crystal; symmetry; case; measured; functional; remark; theoretical band gap [eV]
K2ClBr; R-3m; (10-10) surface, 5.1 Å film; -; DFT-LDA; -; 3.77
Zr4CN3; Cmmm; -; -; PBE+SOC; -; 0.00
Ag₂Pt₃; C2/m; (001) slab, film 4.5 angstroms in thickness; -; r²SCAN; -; 0.00
cubic Ag₂O; -; (111) slab, film 5.4 angstroms in thickness; bulk Ag2O (Pn-3m): band gap 1.2 eV; PBE+D3(BJ); -; 0.73
Mn; Fm3̄m; (111) slab, film 14.2 angstroms in thickness; bulk Mn (phase not stated): band gap 0 eV (a metal, no gap); GGA-PBE; doubtful; 0.00
SnHfS₄; Imma; -; -; GGA-PBE; -; 0.35
rutile WO₂; P4₂/mnm; (001) slab, film 6.7 angstroms in thickness; -; DFT-LDA; -; 0.00
MoWS₄; Cm; freestanding sheet, 1L; MoWS4 (alloy, P63/mmc): band gap 2.2 eV (1 layer, 300 K, scanning tunnelling spectroscopy); GLLB-SC; -; 2.35
NiCoGeSi; Pmc2₁; (010) slab, film 5.9 angstroms in thickness; -; GGA-PBE; -; 0.00
tetragonal InAgSe₂; -; (110) slab, film 4.3 angstroms in thickness; bulk InAgSe2 (chalcopyrite, I-42d): band gap 1.2 eV (direct); DFT-LDA; -; 1.74
ZnCdSe₂; P3m1; (112̄0) slab, film 4.1 angstroms in thickness; bulk ZnCdSe2 (alloy, F-43m): band gap 2.1 eV (experimental value quoted from Adachi's 2009 compilation); HSE06@PBE; -; 3.30
SnSi₂O₆; C2; -; -; DFT-LDA; -; 3.21